BeCd6Te7 (R3) by DD-r²SCANH => computed energy gap 1.96 eV
C12H30I4N2 (C2/m), pressure: 1.5 GPa by WC => computed energy gap 1.75 eV
Nb2TaAu2 (I4/mmm) by r²SCAN+SOC => computed energy gap 0.00 eV
C18H14O2Se2 (P-1), (010) in-plane biaxial strain of -1.5% by evGW0@r²SCAN => computed energy gap 1.95 eV
AcInOSe2 (P4/nmm), at the lattice parameters of AcInOS2 by DFT-HSE06 => computed energy gap 1.43 eV
α-BaCu2Se2, +2.4% biaxial strain parallel to (001), zero out-of-plane strain by DFT-HSE06 => computed energy gap 1.63 eV; vs lab value: unstrained BaCu2Se2 (Pnma): band gap = 1.8 eV (powder, 295 K, diffuse reflectance)
CuAgPO3 (Pc) by HSE12s+SOC => computed energy gap 2.24 eV
Cu2Ag (P63/mmc) by LAK => computed energy gap 0.00 eV
C28H32CdO9 (C2) by HSE06+D3 => computed energy gap 3.83 eV
half-Heusler LuNiSb (F-43m) by r²SCANh => computed energy gap 0.60 eV
TlGaF6 (R-3) by optB88-vdW => computed energy gap 2.82 eV
Ca2Ga2O5 (Ima2), -2.4% uniaxial strain parallel to [010] by HSEsol => computed energy gap 3.99 eV
InGa2 (I4/mmm), +3% uniaxial strain parallel to [100] by AM05 => computed energy gap 0.00 eV
ordered In0.75Ga0.25P (Amm2), (001) in-plane biaxial strain of +2.25% by DFT-PBEsol => computed energy gap 0.38 eV; vs lab value: In0.75Ga0.25P (P63mc): band gap = 1.6 eV (nanostructure, 10 K, photoluminescence assigned to band-to-band emission)
Pd2BiSbAs2 (P2_1) by DFT (LDA) => computed energy gap 0.00 eV
Zr2TiCo3Cu6 (Fmmm), (001) in-plane biaxial strain of +1.6% by HISS => computed energy gap 0.00 eV
VRe (Imma) by HSE03 => computed energy gap 0.00 eV
C4H6N4O3Se2 (P-1), (100) in-plane biaxial strain of -0.8% by HISS => computed energy gap 4.64 eV
Cu3Pd3C2 (R32) by DFT-PBEsol => computed energy gap 0.00 eV
LaAlSe2 (Cm), pressure: 1.5 GPa by GW (G0W0 from r²SCAN) (remark: doubtful) => computed energy gap 1.03 eV
corundum-type In2S3 by SCAN0 => computed energy gap 2.44 eV; vs lab value: In2S3 (I41/amd): band gap = 2.1 eV
ordered Ba0.5Sr0.5TiO3 (P4/mmm), (001) in-plane biaxial strain of +1.6% by DFT-HSE06 => computed energy gap 3.15 eV; vs lab value: Ba0.5Sr0.5TiO3 (alloy, Pm-3m): optical gap = 3.05 eV (film, spin-coated at 5500 rpm on Si, annealed at 850 C, Tauc plot from reflectance)
BaMgAgGa (R3m), pressure: 6 GPa by DFT-HSE06 => computed energy gap 0.00 eV
Cu3AgCd2Si2Se4Te4 (C2) by HSE12s => computed energy gap 1.14 eV